DFT results

CsCuHfSe2S [Cmcm], (010) surface | r2SCAN meta-GGA | surface energy 0.27 J/m^2
monoclinic Ir1 Si1 Te1 [P2_1/c] | r2SCANh | formation energy from the elements -0.62 eV/atom
Zn7PdTa16O48 [Cmmm] | r2SCANh | largest local moment 1.32 μ_B | saturation magnetisation μ_0M_s 0.03 T
beta-Nb2N [P-31m], dilute Pt dopant | r2SCAN meta-GGA | Nb-site substitutional solution enthalpy of Pt 1.92 eV | heat of solution of platinum on the niobium sublattice at the solubility limit 2.86 eV | change in supercell volume on replacing one niobium atom with platinum 1.5 Å³ | binding energy between a vacancy and substitutional platinum on the niobium site 1.60 eV
orthorhombic P2 Se6 Zn9 [Imm2], neutral point defect V_{Zn}, Zn-rich | r2SCAN+rVV10 | formation energy E_f 0.71 eV
monoclinic Cu5 O6 Ta1 [C2/m], (1 1 0) surface | r2SCAN+U+rVV10 | surface energy 1.02 J/m^2
Mg2CdBe2Te5 [C2] | r2SCAN+rVV10 | bulk modulus 47 GPa
triclinic Al5 Ga1 S12 Zn4 [P1] | HSE06 hybrid DFT | calculated Eg 3.98 eV
orthorhombic F1 O2 V1 [P2_12_12_1] | r2SCAN+rVV10 | modulus of elasticity in shear 51 GPa | modulus of elasticity 111 GPa
Cu2CdSiS4 [I-42m] | r2SCAN+rVV10 | atomic volume 18.9 Å³/atom; vs lab value: Cu2CdSiS4 (Pmn21): volume = 19.24 Å³/atom (diffraction)
monoclinic In2 Mg2 Se5 [Pm] | r2SCAN+rVV10 | calculated Eg 1.03 eV
tetragonal Fe4 Ni1 Sb4 [I4/m] | r2SCAN meta-GGA | formation energy from the elements 0.06 eV/atom
tetragonal Ga1 Te2 Tl1 [I4/mcm], (3 2 1) surface | r2SCAN+rVV10 | surface energy 0.37 J/m^2
cubic Al1 La1 O6 Si1 Sr1 [F-43m] | r2SCAN meta-GGA | calculated Eg 4.95 eV
tetragonal F48 In1 Sn7 Ti8 [P4/mmm] | HSE06 hybrid DFT | calculated Eg^SOC 2.20 eV
Mn2FePt5 [P4/mmm], (112) surface | r2SCAN meta-GGA | workfunction 5.02 eV
cubic F1 K3 Te1 [Pm-3m] | r2SCAN meta-GGA | formation energy from the elements -1.95 eV/atom
BiSc3(BO3)4 [R32] | derived from HSE06, and from the study of self-trapping (r2SCAN, with the carrier's self-interaction removed), with any spin-orbit correction | calculated bandgap with any SOC correction, minus the depth of the electron polaron level 1.41 eV
CsNi3In5 [P6/mmm] | r2SCAN+rVV10 | mean surface energy of the equilibrium morphology 0.64 J/m^2 | area fraction of the dominant facet family in the Wulff shape 49 % | flatness of the Wulff polyhedron 2.42 | elongation of the equilibrium crystal habit 1 | sphericity Ψ of the equilibrium particle shape 0.82 | energy of formation for a particle 5 nanometres in size -0.050 eV/atom
ScVO4 [Cmcm] | HSE06 hybrid DFT | calculated Eg 4.71 eV; vs lab value: ScVO4 (I41/amd): optical gap = 3.49 eV (77 K, lowest band of the luminescence excitation spectrum)
orthorhombic Mg2 O3 V1 [Immm] | r2SCAN+U | bulk modulus 173 GPa
HfCl2 [P63/mmc], (0001) surface | r2SCAN+rVV10 | ionization potential (semilocal DFT) 3.78 eV | electron affinity (semilocal DFT) 2.85 eV
monoclinic Be8 Bi1 Pb1 Si8 Zr9 [P2/m] | r2SCAN meta-GGA | total magnetic moment per atom 0.00 μB per atom
trigonal Cu1 Li24 P4 Zn7 [P3m1], (20-21) surface | r2SCAN meta-GGA | surface energy 0.69 J/m^2